DFT results

crystal  symmetry  case  experiment  theory  remark  result
GaSe  P-6m2  -  band gap 2.0 eV (300 K)  DSH  -  calculated widest gap near the Fermi level 2.308 eV; calculated gap between filled and empty levels 2.308 eV
Sc2HfGa5  I4mm, #107  neutral vacant Sc site (Va(Sc)), supercell size: 64 atoms, reference: pure elements  -  r2SCAN+SOC  doubtful: it includes the strain energy of another functional's geometry  formation energy 2.38 eV